DFT results

| compound | symmetry | case | measured | theory | theoretical lowest direct bandgap [eV] |
|---|---|---|---|---|---|
| TlTaS3 | Pnma | +0.75% uniaxial strain along [100] | unstrained TlTaS3 (chain structure of edge-sharing double octahedra, Pnma): band gap = 0.78 eV (powder, optical measurement) | PBE0@PBE | 1.953 |
| ZrSi2N4 | I-42d | - | - | PBEsol | 3.133 |